1. LiNi3O4 [P-1]: r2SCAN E_f -1.35 eV per atom
2. Tb3GaS2 [I4/mmm], no spin: HSE06 E_f -1.66 eV per atom
3. paraelectric LiNbO3 [R-3c]: r2SCAN E_f -2.76 eV per atom; vs measured: LiNbO3 (R3c): formation enthalpy -1338 kJ/mol
4. Pd4GeSb [Pnma]: r2SCAN+rVV10 E_f -0.48 eV per atom
5. Na2TiGeO5 [P4/nmm]: r2SCAN E_f -2.44 eV per atom
6. LuAl3C3 [P63/mmc]: r2SCAN+rVV10 E_f -0.49 eV per atom
7. CdBe2Se3 [Fdd2]: r2SCAN E_f -0.83 eV per atom
8. Bi3PtTa12O36 [P1]: r2SCAN E_f -2.69 eV per atom
9. Tb2(CN2)3 [C2/m]: r2SCAN E_f -0.94 eV per atom
10. 1T-TiSe2: optB86b-vdW E_f -1.15 eV per atom
11. CaV2O6 [Pbcn]: r2SCAN E_f -2.81 eV per atom; vs measured: CaV2O6 (C2/m): formation enthalpy -2330 kJ/mol (298 K)
12. Hf3AuN [Cmcm]: r2SCAN E_f -1.14 eV per atom
13. Ca7YCo2O12 [R3]: r2SCAN+U E_f -2.81 eV per atom
14. ZrRhSb [F-43m]: r2SCAN E_f -1.13 eV per atom
15. Pt7Sn [Fm-3m]: r2SCAN E_f -0.19 eV per atom
16. Zn2SiSe4 [I-4]: r2SCAN+rVV10 E_f -0.68 eV per atom
17. TmCoGe2 [Cmcm]: r2SCAN E_f -0.58 eV per atom
18. CdCN2 [R-3m]: r2SCAN E_f -0.02 eV per atom
19. BaSn3O4 [P-3]: r2SCAN E_f -1.69 eV per atom
20. W2OsAl2 [I4/mmm]: r2SCAN E_f 0.02 eV per atom
21. Y8C3O [R-3m]: rev-vdW-DF2 E_f -0.80 eV per atom
22. LaCu3Ni4O12 [Im-3]: r2SCAN E_f -1.29 eV per atom
23. LaF3 [P-3c1]: r2SCAN E_f -4.51 eV per atom; vs measured: formation enthalpy -1700 kJ/mol (298.15 K, fluorine bomb calorimetry)
24. CdInSbTe [R3m]: r2SCAN+rVV10 E_f -0.34 eV per atom